{"formula": "FeTeSe", "sg": "#31", "xc": "B3LYP", "calculated energy band gap [eV]": 1.79}
{"formula": "InTaAs₂Cl₂", "sg": "#6", "case": "(001) plane strained biaxially by -1.6%", "xc": "PBE+D3(BJ)", "strain energy per atom [meV/atom]": 2.635, "average of the two in-plane principal stresses (tension taken as positive) [GPa]": -0.981}
{"formula": "FeB-type MnB", "case": "(001) plane strained biaxially by +3%", "xc": "PBEsol", "maximum first-shell Mn–neighbour separation r_max [Å]": 2.206, "out-of-plane strain normal to (001) [%]": -1.642}
{"formula": "Ca₂PI", "sg": "#166", "case": "uniaxial [11-20] strain of -1.2%", "xc": "PBE", "remark": "without LO-TO splitting", "top zone-centre optical mode [cm-1]": 250}
{"formula": "TiO₂", "sg": "#227", "case": "(001) plane strained biaxially by +0.75%", "xc": "Buckingham (force field)", "atomic volume [Å³ per atom]": 25.5, "experiment": "unstrained TiO2 (P42/mnm): volume 10.39 Å³/atom (300 K, diffraction)"}
{"formula": "CdZn₅S₆", "sg": "#156", "case": "pressure: 1 GPa", "xc": "GLLB-SC", "hole conductivity effective mass (directional harmonic mean) [m0]": 0.654}
{"formula": "GaBi", "sg": "R-3m", "xc": "MACE-MPA-0 (machine-learned potential)", "atomic volume [Å³ per atom]": 27.3}
{"formula": "NiTeSe", "sg": "P3m1", "xc": "PBEsol", "atomic volume [Å³ per atom]": 19.3}